Crystal	Space group	Case	Theory	Remark	Result	experiment
orthorhombic AlMgSbTe	Pmn21, #31	-	r2SCAN+rVV10	-	net magnetic moment μ 0.00 μB/atom	-
trigonal InSb10Te	P3m1, #156	-	r2SCAN+rVV10, for the best-conducting or the mean polarisation	above a zero of ε1 at 0.26 eV that is too damped to count	energy ħω_pl of the lowest plasma resonance (highest-conductivity or mean polarisation) 15.26 eV	-
orthorhombic Mo3Cr3Ni4Mg2O24	Amm2, #38	-	DFT-r2SCAN	-	B_0 77 GPa	-
orthorhombic ZnSi2O5	Pnnm, #58	-	DFT-r2SCAN	-	computed energy gap 3.25 eV	-
calcium ferrite-type CaAl2O4	-	-	DFT-r2SCAN	-	formation enthalpy -3.29 eV/atom	CaAl2O4 (P21/c): formation enthalpy = -2320 kJ/mol (298 K, thermochemical tables)
orthorhombic Al3Co2Mn5V2(310) surface	Immm, #71	-	DFT-r2SCAN	-	surface energy σ 2.16 J m⁻²	-
rhombohedral Zr2Sc2YN5	R-3m, #166	spin-orbit: if heavy	DFT-r2SCAN	-	logarithmically averaged phonon energy ħω_log 39.9 meV; London magnetic penetration depth of the defect-free crystal (r2SCAN plus any SOC correction) 45 nm; clean-limit coherence length (r2SCAN, with any SOC correction) 741 nm; relative spread of the superconducting gap over the Fermi surface (r2SCAN, with any SOC correction) 38 %; λ_ep⟨(ħω)²⟩ in r²SCAN, including any correction for spin–orbit coupling 902 meV²	-
rock-salt MgC	-	-	DFT-r2SCAN	-	maximum atomic magnetic moment μ_max 1.13 Bohr magnetons; magnetization 0.00 T; unsigned degree of spin polarisation at E_F 0.00 %; ferromagnetic stabilization energy relative to the lowest competing magnetic order -21.5 meV per magnetic atom	-
rhombohedral GaInS2	R3m, #160	-	r2SCAN+rVV10	-	shear modulus 20 GPa; modulus of elasticity 49 GPa	-
rhombohedral VMg4O5	R-3m, #166	temperature: 300	Boltzmann equation in r2SCAN+U	-	r2SCAN+U BTE mode-averaged phonon linewidth normalized by frequency at 300 K 0.64 %	-
hexagonal CrScTe3	P6322, #182	-	DFT-HSE06	the magnetic order is undecided	maximum atomic magnetic moment μ_max 3.29 Bohr magnetons; magnetization 0.00 T	-
hexagonal FeF3 (iron(III) fluoride)	P6322, #182	start: r²SCAN	spin-polarised G0W0 from r2SCAN (with PBEsol+U's spin-orbit coupling added)	-	r2SCAN+G0W0 band gap with SOC 5.34 eV; splitting between majority- and minority-spin CBMs in r²SCAN-based G0W0 with spin-orbit interaction 0.00 eV; spin-orbit-corrected offset of the lowest empty d level above E_C in single-shot GW starting from r2SCAN 0.00 eV	-
orthorhombic (SF3)(BF4) (trifluorosulfonium tetrafluoroborate)	I222, #23	(411) face	r2SCAN+rVV10	-	surface energy σ 0.07 J m⁻²	-
trigonal Ti9AlMg2N12	P-3m1, #164	-	DFT-r2SCAN	-	polarised reflectance contrast ΔR at 633 nm 0 points; CIELAB a* − b* 33	-
tetragonal BeZn3Se4	P-4m2, #115	-	DFT-HSE06	-	computed smallest direct gap 2.67 eV	-
tetragonal Hf2La2O5S2	I4/mmm, #139	-	DD-r2SCANH with spin-orbit coupling	-	DD-r2SCANH minimum direct gap minus fundamental gap 0.00 eV	-
Tl4SiS4	Cc	-	HSEsol	-	high-frequency dielectric constant 6.85; lowest optical phonon frequency ω_opt(Γ) 20 cm⁻¹; highest zone-centre vibrational frequency including the LO shift 535 cm⁻¹	-
gamma-lithium metaborate	-	temperature: 300	DFT-PBEsol	-	lattice thermal conductivity κ_l parallel to c at T = 300 K from Boltzmann transport calculations with the PBEsol functional 35.06 W/m·K	-
hexagonal Al3Hf5N	P63/mcm, #193	-	DFT-r2SCAN	-	net magnetic moment μ 0.00 μB/atom	-
InGaF6	Pbcn	-	DFT-r2SCAN	-	ρ 4.78 g/cm³; E_coh per atom 4.15 eV/atom	-
trigonal Sn3AgPt2Th2Tm	P3m1, #156	carriers: holes	PBEsol, with the gap widened to HSE06's	4f levels left out	ion-clamped dielectric constant (E_g increased to the HSE06 value) 25.1; total (electronic + ionic) dielectric constant with the gap shifted to that of HSE06 27.1	-
tetragonal Sc5PS4	I4/m, #87	-	phonons alone in PBEsol, at 300 K	-	electron MFP at 300 K 5.2 nm	-
trigonal ZnMg5Sb4	P3m1, #156	temperature: 300	DFT-r2SCAN	-	largest eigenvalue of κ_lat (r2SCAN, phonon BTE, T = 300 K) 1.11 W/m·K; average lattice thermal conductivity κ_L at 300 K without isotope scattering (Boltzmann transport equation, r2SCAN) 1.02 W/m·K; 4ph scattering rate Γ_4ph normalised by the total rate for heat-carrying modes at 300 K (BTE with r2SCAN force constants) 12.0 %; MFP below which phonons contribute 50% of κ_lat at 300 K (r²SCAN, BTE) 5.7 nm; lattice thermal conductivity κ_a at 300 K from r2SCAN BTE calculations 1.11 W/m·K; BTE-calculated b-direction phonon thermal conductivity κ_ph at 300 K in r2SCAN 1.11 W/m·K	-
chalcopyrite MgGeSb2	-	-	DFT-r2SCAN	-	net magnetic moment μ 0.00 μB/atom	-
tetragonal Nb4CN2	I4/mmm, #139	spin-orbit: if heavy	linear response in r2SCAN	-	electron-phonon coupling constant λ 0.92	-
tetragonal RuBa3H6O	P4/mbm, #127	-	DFT-r2SCAN	-	shear modulus 31 GPa; modulus of elasticity 79 GPa	-
triclinic V2TiO7	P1, #1	-	r2SCAN+U	-	ρ 3.64 g/cm³; E_hull (compound itself excluded from the hull) 70 meV atom⁻¹	-
triclinic ZnK4SeS2	P-1, #2	temperature: 200	DFT-HSE06	-	maximum directional lattice thermal conductivity κ_lat at T = 200 K (BTE with HSE06 force constants) 0.70 W/m·K; average isotopically pure lattice thermal conductivity at 200 K (BTE, HSE06) 0.56 W/m·K; τ_4ph⁻¹/τ_tot⁻¹ for heat-carrying phonons at T = 200 K (HSE06, Boltzmann equation) 18.7 %; MFP below which phonons contribute 50% of κ_lat at 200 K (HSE06, BTE) 4.5 nm; κ_ph(200 K) along a from HSE06 Boltzmann transport calculations 0.70 W/m·K; lattice contribution to the thermal conductivity along b at 200 K (Boltzmann transport, HSE06 hybrid functional) 0.55 W/m·K	-
Mn3TaO8	Cmmm	gap: HSE06, wavelength: 193, thickness: 500	r2SCAN with independent particles and HSE06's gap	-	polarization anisotropy of the absorption onset 0.05 eV; α(193 nm) 100.36 per μm; theoretical maximum solar cell efficiency for a film 500 nm thick 24.8 %; IPA optical dielectric constant 7.46	-
cubic Zn2Ag6Cu3Si2	I-43m, #217	-	DFT-r2SCAN	-	mean atomic volume 15.0 Å³/atom	-
V3BN	Cmcm	-	DFT-PBEsol	-	logarithmically averaged phonon energy ħω_log 36.3 meV; λ_L (clean limit) 64 nm; intrinsic coherence length ξ_0 783 nm; λ⟨ω²⟩ 722 meV²	-
orthorhombic GaInCaO4	Pnma, #62	-	DFT-HSE06	-	computed smallest direct gap 4.25 eV; computed band gap with SOC 4.12 eV	-